DFT results

- ordered PbS₀.₂₅Se₀.₅Te₀.₂₅ (#8), 2D slab, thickness 1 layer: rev-vdW-DF2 computed VBM–CBM gap 1.20 eV
- bismuth iodide (#162), 2D slab, thickness 1 layer: optB86b-vdW CBM depth below vacuum 4.05 eV
- zirconium(IV) sulfide (#164), 2D slab, number of layers: 3: HSE06@PBE ionization potential (IP) 6.91 eV [experiment: ZrS2 (P-3m1): ionisation energy = 6.9 eV (single crystal, (001) face, photoemission threshold)]
- L10 FePd (P4/mmm): BLYP computed VBM–CBM gap 0.00 eV
- Re₂Mo₂WS₁₀ (#8): DFT (PBE) D(E) averaged from about 0.4 eV below to about 0.4 eV above E_F 0.208 states/eV per atom
- FeCoNi (C2/m), (100) surface, 18.1 Å film: DFT (PBEsol) D(E) averaged from about 0.2 eV below to about 0.2 eV above E_F 0.902 states/eV per atom, spin polarization around the Fermi energy -60.47 %, highest spin moment of any atom 2.713 Bohr magnetons
- diarsenic trisulfide (#14): DFT-LDA computed VBM–CBM gap 1.41 eV [experiment: band gap = 2.5 eV (monoclinic)]
- t-barium tin tetrafluoride: HSE06 hybrid DFT computed smallest direct gap 4.536 eV